Formula; Symmetry; Functional; Result; expt.
sodium lithium sulfide Na3LiS4; P-6m2; DFT-HSE06; calculated direct band gap 2.22 eV; -
CoO2; I4/m; DFT-HSE06; calculated direct band gap 1.93 eV; -
BaMg3Si4O12; C2; DFT-HSE06; "calculated direct band gap 6.35 eV; bandgap calculated with spin–orbit coupling (SOC) 6.32 eV"; -
manganese iron gallium oxide MnFeGaO4; Imma; DFT-HSE06; "calculated direct band gap 2.27 eV; ρ 5.32 g cm⁻³; formation energy ΔE_cp relative to the most competing phases 10 meV per atom"; -
rubidium potassium magnesium hydride Rb2KMg3H9; P6_3/mmc; DFT-HSE06; calculated direct band gap 4.07 eV; -
strontium indium tantalum oxide Sr2InTaO6; P2_1/c; DFT-HSE06; calculated direct band gap 6.07 eV; band gap 3.84 eV (powder, diffuse reflectance)
MgZn3Te4; I-42m; DFT-HSE06; calculated direct band gap 2.46 eV; MgZn3Te4 (alloy, F-43m): band gap 2.4 eV (UV-vis-NIR transmittance)
strontium beryllium nitride Sr2BeN2; C2/m; DFT-HSE06; calculated direct band gap 1.50 eV; -
lanthanum indium oxide La3InO6; Cmc2_1; DFT-HSE06; "calculated direct band gap 4.41 eV; bandgap calculated with spin–orbit coupling (SOC) 4.24 eV"; -
Hf2ZrN4; Cmcm; DFT-HSE06; "calculated direct band gap 1.01 eV; ρ 10.03 g cm⁻³; formation energy ΔE_cp relative to the most competing phases 7 meV per atom"; -
lithium magnesium arsenide LiMgAs; F-43m; DFT-HSE06; calculated direct band gap 2.50 eV; -
lithium tantalum oxide Li7TaO6; P1; DFT-HSE06; "calculated direct band gap 6.36 eV; bandgap calculated with spin–orbit coupling (SOC) 6.14 eV"; -